Simulation summary

1. hcp Cd: PET-OMAD-S (machine-learned potential) volume 21 Å³ per atom; vs expt.: volume 21.59 Å³/atom (diffraction)
2. cubic Cu-Rh compound Cu3Rh (space group Pm-3m, cubic): GGA-PBE density of states within about 0.4 eV of the Fermi level 0.841 states/eV per atom, highest zone-centre vibration of the computed cell 238.2 cm⁻¹, energy of mixing from Rh and Cu in the Fm-3m structure 50.13 meV/atom
3. trigonal scandium yttrium gallium nitride ScYGaN3 (space group P3m1, trigonal), on the lattice of ScInGaN3: SCAN hole mass (harmonic mean over directions) 0.642 m_e
4. tetragonal osmium oxide OsO2 (space group P42/mnm, tetragonal): LDA formation energy -1.3 eV per atom; vs expt.: formation enthalpy -70.4 kcal/mol (298 K)
5. zinc-blende ZnS: MACE-MPA-0 (machine-learned potential) bulk modulus 71 GPa; vs expt.: bulk modulus 77.1 GPa (sphalerite, 298 K, adiabatic)
6. hexagonal hafnium tantalum carbide HfTaC2 (space group P-6m2, hexagonal): MS2 density of states within about 0.2 eV of the Fermi level 0.274 states/eV per atom, mean Fermi velocity 6.267 10⁵ m/s
7. cubic ZnTe, +3% uniaxial strain along [111], other dimensions held: HSE06@PBE theoretical band gap 2.0 eV; vs expt.: unstrained ZnTe (F-43m): band gap 2.26 eV (298 K)
8. rock-salt TiN (space group Fm-3m), +0.5% biaxial strain in the (110) plane: GFN1-xTB (tight binding) energy relative to the unstrained cell 0.736 meV/atom, mean in-plane stress, positive in tension 1.940 GPa
9. cubic Mg3BPb (space group Pm-3m, cubic): LDA volume 19 Å³ per atom
10. akimotoite (MgSiO3): LDA electron effective mass 0.41 electron masses
11. trigonal titanium niobium nitride TiNbN (space group P3m1, trigonal): PET-OMat-S (machine-learned potential) shear modulus (Hill average) 83.26 GPa, Young's modulus (Hill average) 219.9 GPa, elastic constant C11 371.1 GPa, elastic constant C12 120.2 GPa, elastic constant C13 123.5 GPa, elastic constant C33 361.1 GPa
12. TiNb2Ru3 (space group P4/mmm): r²SCAN density of states within about 0.2 eV of the Fermi level 0.932 states/eV per atom